We ran DFT-r2SCAN on the (131) surface of CaLa2Fe3C6 in Amm2, #38 and found that its surface energy is 1.29 J/m².
We ran r2SCAN+rVV10 on MnCr2Te4 in Fd-3m, #227 and found that its calculated band gap is 0.00 eV.
We ran r2SCAN+U on Fe2O(SO4)2·8H2O in P-1, #2 and found that its formation energy is -1.26 eV per atom.
When Li5Cd2In2Bi5 in C2/m, #12 is calculated with r2SCAN+rVV10, the shear modulus is 14 GPa and the Young's modulus is 36 GPa.
We ran r2SCAN+rVV10 on TlFeTe2 in C2/c and found that its largest atomic moment is 3.43 μB, its magnetisation is 0.00 T and its lead of parallel spins over the best other order is -309 meV per magnetic atom.
We ran r2SCAN+rVV10 on In2AsN in P41212, #92 and found that its net magnetic moment is 0.00 μB per atom.
We ran optB86b-vdW on Tl2Au4Se3 in Pmmn, #59 and found that its formation energy is -0.19 eV per atom.
When CrSi3 in P6222, #180 is calculated with DFT-r2SCAN, the formation energy is -0.07 eV per atom.
We ran DFT-r2SCAN on Ru3Ge7 in Im-3m, #229 and found that its bulk modulus is 147 GPa.
We ran DFT-PBEsol on Sc5Hf3Ni8 in Pm-3m, #221 and found that its volume is 15.4 Å³ per atom.
We ran r2SCAN+rVV10 on CsInTe2 in I4/mcm and found that its volume is 38.8 Å³ per atom. In the lab, CsInTe2 (C2/c) shows a volume of 42.56 Å³/atom (293 K, diffraction).
When CuO in P42/m is calculated with r2SCAN+U, Reuss's bound at 300 K, the Reuss bulk modulus at 300 K by r2SCAN+U is 171.9 GPa.
When Ta4Mn in R-3m, #166 is calculated with DFT-r2SCAN, the net magnetic moment is 0.00 μB per atom.
We ran r2SCAN+rVV10 on Ni2HfZrS6 in C2/m, #12 (non-spin-polarized) and found that its density is 4.74 g/cm³, its cohesive energy is 5.18 eV/atom and its states at Fermi level is 0.612 per eV per atom.
When K3TlSc2S6 in P-3m1 is calculated with DFT-HSE06, the calculated band gap is 2.14 eV.
When NiZrN2 in R-3m is calculated with DFT-r2SCAN, the volume is 13.8 Å³ per atom.